First-principles data

C6H8N8O8 in No. 12, at 3 GPa | HSE06+D3(BJ) | V/N 9 Å3/atom [observed: C6H8N8O8 (C2/m) at ambient pressure: volume 9.69 Å³/atom (294 K, diffraction)]
CrK2Cl2Br2 in No. 139 | r2SCAN | net spin moment 0.6 μB/atom
ZrNbGa intermetallic in No. 139, uniaxial [110] strain of +3% | PET-OMAD-S (machine-learned potential) | V/N 19 Å3/atom
PuF3 in P63/mmc | PBE0-1/3 | theoretical band gap Eg 6.1 eV
FeCuBa2O3S in No. 129, (100) in-plane biaxial strain of -3.6% | LDA | density of states within about 0.4 eV of the Fermi energy 0.366 states/eV per atom | spin polarisation near the Fermi level -57.79 % | maximum spin magnetic moment on a single atom 3.445 μB
Zr5PtFe4 intermetallic in No. 123, spin-polarized, FM | LDA | net spin moment 0.0 μB/atom
CrCsSO6 in No. 149 | mBEEF | net spin moment 0.1 μB/atom
HfTiZr4Sn4 intermetallic in No. 83 | r2SCAN | E_f -0.5 eV/atom
Pt3AgCu4 in Pmm2, -3% uniaxial strain along [010] | r2SCAN (remark: doubtful) | strain energy 2.228 meV per atom
InAlGa4Sc2O12 in No. 5, uniaxial [100] strain of +1% | HSE06 | theoretical minimum direct band gap 4.608 eV
SnGeSe2 in No. 6, uniaxial [010] strain of +0.75% | HSE06@PBE | theoretical band gap Eg 1.1 eV
zirconium tungsten chromium carbide (ZrWCrC) in No. 187 | BEEF-vdW | density of states within about 0.2 eV of the Fermi energy 1.048 states/eV per atom
NbNi2Fe intermetallic in No. 123 | rVV10 | E_f 0.0 eV/atom
MoRu intermetallic in No. 166 | r2SCAN | density of states within about 0.2 eV of the Fermi energy 0.980 states/eV per atom | average vF 5.694 10⁵ m/s
CaMnAu2 intermetallic in No. 225 | PBEsol | E_f -0.2 eV/atom
palladium silver telluride (Pd5Ag2Te) in No. 107, uniaxial [001] strain of -2.4% | PBEsol+DMFT | largest long-lived d-shell local moment in the paramagnetic state 0.028 μB | max. d-shell μ_inst 0.629 μB | quasiparticle mass renormalisation 1.042
GaZn2AgS2Se2 in No. 8 | HSE06 | ρ_calc 4.885 g/cm³ | mean nearest-neighbour distance 2.369 angstrom | a 14.59 angstrom | cell parameter along the b axis 3.946 angstrom | c-axis lattice parameter 7.011 angstrom | β angle of the conventional unit cell 116.7 degrees
davemaoite (calcium metasilicate) in No. 221 | LDA | hole effective mass (harmonic mean over directions) 0.861 m₀
Nb2WMo4 intermetallic in No. 42, at 2 GPa | r2SCAN | V/N 16 Å3/atom
brannerite-type zinc metavanadate, uniaxial [001] strain of +1% | vdW-DF-cx | CBM effective mass 1.70 m₀
pyrite titanium dioxide | r2SCAN | V/N 10 Å3/atom [observed: TiO2 (P42/mnm): volume 10.39 Å³/atom (300 K, diffraction)]
uranium molybdenum carbide (UMo4C4) in No. 87 | PBEsol | incompressibility 248 GPa
Mg5Zr3 in I4/mmm, -4.5% biaxial strain in the (001) plane, other dimensions held | r2SCAN | density of states within about 0.2 eV of the Fermi energy 0.823 states/eV per atom | strain energy 38.60 meV per atom | average in-plane normal stress (+ tensile, − compressive) -6.955 GPa
SiCAs2 in No. 31 | rev-vdW-DF2 | V/N 17 Å3/atom